Calculated properties

Q: What does HSE06 give for Rb substituting for K in KH2N (P21212) (1 in 16)?
A: The unit-cell parameter a is 4.619 Å, the unit-cell parameter b is 5.513 Å, the unit-cell parameter c is 4.314 Å, the doped-site bond distance d_avg, averaged over the 12 nearest neighbours is 3.018 Å and the relative change in volume per atom is 0.799 %.

Task: estimate the r2SCAN result for the (110) facet of L21 MnCu2Al (d_slab = 8.3 Å).
Answer: mean density of states in a window of roughly ±0.2 eV centred on EF 0.372 states/eV per atom and highest spin magnetic moment among all atomic sites 4.252 μ_B

Q: What does HSE06 give for a neutral O interstitial in CaAg2Si2 (I4/mmm) (25-atom cell, from the pure elements) (remark: doubtful: it includes the strain energy of another functional's geometry)?
A: The E_form is -2.0 eV.

Task: estimate the MACE-MPA-0 (machine-learned potential) result for BaPbTa15O32 (R3).
Answer: highest Gamma-point phonon wavenumber of the calculated cell 859.8 cm-1

Q: What does HSE12 give for orthorhombic Pt3Si?
A: The mean density of states in a window of roughly ±0.4 eV centred on EF is 0.182 states/eV per atom.

Q: What does BEEF-vdW give for the (10-10) facet of Y4Ag2ZnAl (R-3m) (d_slab = 5.8 Å)?
A: The mean density of states in a window of roughly ±0.2 eV centred on EF is 0.974 states/eV per atom.

Q: What does r2SCAN give for YRhZn2Cd2 (Imm2) (remark: doubtful: the cell is unstable against strain in DFT)?
A: The bulk modulus K is 101 GPa.

Q: What does PBEsol+DMFT give for TaVSi2As2 (P4mm)?
A: The maximum PM-phase persistent d-shell moment is 0.109 μ_B and the maximum short-time (τ = 0) d-shell moment is 1.793 μ_B.

Q: What does SOGGA11 give for Ba3Li2ZnCd3Ga6 (C2) (remark: doubtful: it includes the strain energy of another functional's geometry)?
A: The formation energy is -0.3 eV atom⁻¹.

Q: What does HSE06 give for an Au atom occupying a Co lattice site (Au(Co)) (next to 5 Hf and 2 Zr) in ordered Hf1.5Zr0.5Co (Pmc2_1) (1/8 substitution) (remark: doubtful: it includes the strain energy of another functional's geometry)?
A: The substitutional energy is -0.7 eV.

Task: estimate the HSE06 result for Mo3As (Pm-3n).
Answer: formation energy -0.1 eV atom⁻¹

Q: What does LDA give for MgZn3Bi2Sb2N8 (P1) (remark: doubtful: it includes the strain energy of another functional's geometry)?
A: The mixing energy relative to Mg2BiSbN4 and Zn2BiSbN4 in the Pmn21 structure is 2.306 meV atom⁻¹.

Q: What does PBEsol give for the (010) facet of Ba2NiB2O6 (C2/m) (d_slab = 7.9 Å)?
A: The net spin moment is 0.2 μB per atom.

Measurements on undoped Mg2SiO4 (forsterite, olivine, Pnma) find a band gap of 8.8 eV (approximate).
Task: estimate the r2SCANh result for a Sn atom occupying a Mg lattice site (Sn(Mg)) (4-fold site) in Mg2SiO4 (dimagnesium silicate) (Cmc2_1) (1/20 substitution).
Answer: theoretical max. energy gap near EF 3.559 eV and theoretical energy of the lowest unoccupied state relative to the highest occupied state 3.559 eV

Q: What does HSE06 give for the (110) facet of PdAgZnIn (F-43m) (d_slab = 9.0 Å)?
A: The work function Φ is 4.5 eV.

Q: What does r2SCAN give for a neutral missing In atom (v(In)) (site 4 of 6) in In6AlP2As5 (Cm) (42 atoms/cell)?
A: The mean radial displacement of the defect's first coordination shell (positive outward) is -0.224 Å and the maximum atomic displacement in the host lattice is 0.449 Å.

Q: What does LDA give for an Au atom occupying a Hg lattice site (Au(Hg)) (next to 2 Se and 2 Te) in Hg3SeTe2 (Imm2) (1/15 substitution) (remark: doubtful: it includes the strain energy of another functional's geometry)?
A: The substitutional energy is 0.7 eV.

Task: estimate the HSE06 result for a neutral Zn-on-Hf antisite (Zn(Hf)) in HfPd5Zn (P4/mmm) (28 atoms/cell).
Answer: mean density of states in a window of roughly ±0.4 eV centred on EF 0.312 states/eV per atom

Q: What does r2SCAN+SOC give for an Au atom occupying an Al lattice site (Au(Al)) in Ti3AlC2 (titanium aluminium carbide 312) (P6_3/mmc) (x_Au = 25%)?
A: The mean density of states in a window of roughly ±0.4 eV centred on EF is 0.351 states/eV per atom.

Q: What does rVV10 give for V substituting for Hf in Hf2TiS2Se4 (P-3m1) (1 in 8)?
A: The substitutional energy is 2.1 eV.

Q: What does r2SCAN give for a Ta atom occupying a W lattice site (Ta(W)) in RbInW2O8 (P-3m1) (1/6 substitution)?
A: The theoretical max. energy gap near EF is 5.059 eV and the theoretical energy of the lowest unoccupied state relative to the highest occupied state is 0.000 eV.

In experiments on undoped BaSe3 (P-421m), the band gap is 1.6 eV (powder, optical absorption edge).
Task: estimate the GW (G0W0@PBEsol) result for a neutral missing Se atom (v(Se)) (site 1 of 3) in BaSe3 (barium triselenide) (Pc) (32 atoms/cell).
Answer: theoretical max. energy gap near EF 1.558 eV and theoretical energy of the lowest unoccupied state relative to the highest occupied state 1.558 eV

Q: What does optPBE-vdW give for the (100) facet of ordered Cd0.2Zn0.8O (I-4) (d_slab = 3.7 Å)?
A: The E_vac − E_VBM is 6.3 eV.

Task: estimate the HSE06 result for a neutral missing Be atom (v(Be)) in BeCdSSe (P3m1) (36 atoms/cell).
Answer: theoretical max. energy gap near EF 2.206 eV and theoretical energy of the lowest unoccupied state relative to the highest occupied state 0.000 eV

Task: estimate the r2SCAN+SOC result for a Zr atom occupying a Ti lattice site (Zr(Ti)) in Ti2Nb2GaC3 (P6_3/mmc) (x_Zr = 25%).
Answer: mean density of states in a window of roughly ±0.4 eV centred on EF 0.423 states/eV per atom

Q: What does PBEsol give for the (110) surface of NiAg8 (I4/mmm) (12.0 Å film)?
A: The mean density of states in a window of roughly ±0.2 eV centred on EF is 0.322 states/eV per atom.

Task: estimate the HSE06 result for a Ti atom occupying a Mo lattice site (Ti(Mo)) in beta-molybdenum diboride (1/8 substitution).
Answer: mean density of states in a window of roughly ±0.4 eV centred on EF 0.231 states/eV per atom

Task: estimate the PBEsol result for a neutral missing B atom (v(B)) in CoGaB2O6 (R-3) (40-atom supercell, referenced to the pure elements) (remark: doubtful).
Answer: E_form 7.9 eV

Q: What does LDA give for an Au atom occupying a Ni lattice site (Au(Ni)) in ZrNi4In (F-43m) (1/16 substitution) (remark: doubtful: it includes the strain energy of another functional's geometry)?
A: The substitutional energy is 0.5 eV.

Q: What does AM05 give for ordered NpAs0.25P0.75 (Im-3m)?
A: The net spin moment is 1.9 μB per atom.

Task: estimate the PBEsol+DMFT result for a Co atom occupying a Cu lattice site (Co(Cu)) in MoCuAl4 (P4/mmm) (1/4 substitution).
Answer: maximum PM-phase persistent d-shell moment 0.288 μ_B and maximum short-time (τ = 0) d-shell moment 1.810 μ_B

Task: estimate the PBEsol result for a Sc atom occupying a Nb lattice site (Sc(Nb)) in NbS (niobium(II) sulfide) (P3m1) (1/18 substitution).
Answer: substitutional energy -1.9 eV